Calculated properties

According to HSE06, LiMg2Be8AlN8 in P312 has a volume of 7.2 Å³/atom.
According to r2SCAN, AlSiAsO5 in C2/m has a volume of 13.4 Å³/atom.
At the r2SCAN+rVV10 level, MgAs4 in P41212, No. 92 shows a volume of 23.1 Å³/atom. Experimentally, MgAs4 (P41212) has a volume of 22.91 Å³/atom (diffraction).
At the r2SCAN+rVV10 level, TiGeCl6 in R3, No. 146 shows a volume of 24.4 Å³/atom.
According to r2SCAN+rVV10, ordered AgSe0.5S0.5 in R-3m, No. 166 has a volume of 19.0 Å³/atom.
At the r2SCAN level, TaFeB3 in Cmcm shows a volume of 8.8 Å³/atom.
At the r2SCAN level, CaCu4P2 in P42/mnm, No. 136 shows a volume of 14.2 Å³/atom.
At the r2SCAN level, V5Ge3N in P63/mcm, No. 193 shows a volume of 12.8 Å³/atom.